DFT results

At the r²SCAN+rVV10 level, LuVO4 (C2/m) shows a cell volume per atom of 11.0 Å³ per atom. Experimentally, LuVO4 (I41/amd) has a volume of 12.80 Å³/atom (298 K, diffraction).

According to r2SCAN, a (0001) slab of ordered Co3Ge0.5Si0.5 (P-6m2) has a surface energy of 1.45 J/m^2.

According to r2SCAN, a (010) slab of Ti3O5(OH)2 (Cm) has a surface energy of 0.66 J/m^2.

According to r2SCAN, Fe2Au3B (P2_1/m) has an elastic shear modulus of 33 GPa and an E-modulus of 93 GPa.

At the HSE06 level, La2ZnSiN4 (I-4) shows a calculated energy gap of 2.99 eV.

According to r²SCAN+rVV10, a (110) slab of Os2TaAl (Fm-3m) has a surface energy of 3.48 J/m^2.

According to r2SCAN, Mg2SiO4 (Fd-3m) has a self-trapped hole (STH) binding energy of 0.86 eV and an ε_STH − ε_VBM of 2.25 eV.

At the r2SCAN level, a (123) slab of V6Mo5Ru (Immm) shows a work function φ of 4.61 eV.

According to r2SCAN, In2SiO5 (C2/c) has a magnetization M of 0.00 μB/atom.

At the r²SCAN+rVV10 level, K2Cd3Te4 (Pnma) shows a cell volume per atom of 34.6 Å³ per atom.

At the HSE06 level, LuMo(PO4)3 (R3c) shows a calculated energy gap of 2.63 eV.

At the r2SCAN level, pre-perovskite PbTiO3 (I4/m) shows a mass per unit volume of 6.84 g/cm3, a decomposition energy (negative if stable) of 5 meV atom⁻¹ and an energy of cohesion of 5.74 eV/atom. Experimentally, PbTiO3 (P4mm) has a density of 7.9 g/cm³ (single crystal).